Calculated properties

As measured, OsSb2 (Pnnm) has a = 5.941, b = 6.687, c = 3.211 Å (diffraction, on the paper's own axes). Within DFT (LDA), marcasite-type OsSb2 is found to have a lattice constant a of 5.918 Å, a lattice constant b of 6.649 Å and a lattice constant c of 3.187 Å.

Experiment gives NaCrSi2O6 (C2/c) a volume of 10.47 Å³/atom (diffraction). Within vdW-DF2, ureyite (NaCrSi2O6) is found to have a volume of 11 Å³/atom.